* spinel cadmium indium oxide: SevenNet-l3i5 (machine-learned potential) V/N 14.5 Å3/atom [measured: volume = 13.75 Å³/atom (diffraction)]
* trigonal SnSeTe (#164): rVV10 V/N 30.9 Å3/atom
* NaH (Fm-3m): DFT (LDA) V/N 13.0 Å3/atom [measured: volume = 14.53 Å³/atom (diffraction)]
* rhombohedral silver(I) nitrate (AgNO3) (#161): DFT-PBEsol V/N 12.7 Å3/atom [measured: AgNO3 (Pbca): volume = 12.97 Å³/atom (diffraction)]
* rhombohedral Sn2Si3C5 (#160): DFT-PBEsol V/N 12.5 Å3/atom
* monoclinic MgZnO2 (#8): DFT-PBE (remark: doubtful: the cell isn't fully relaxed) V/N 12.5 Å3/atom
* trigonal diantimony trioxide (Sb2O3) (#164), at 3 GPa: PBE+D3(BJ) V/N 13.9 Å3/atom [measured: Sb2O3 (Fd-3m) at ambient pressure: volume = 17.10 Å³/atom (diffraction)]
* tetragonal PdPb2 (#140), +1% biaxial strain in the (001) plane: r2SCAN+rVV10 V/N 23.4 Å3/atom [measured: unstrained PdPb2 (I4/mcm): volume = 22.95 Å³/atom (diffraction)]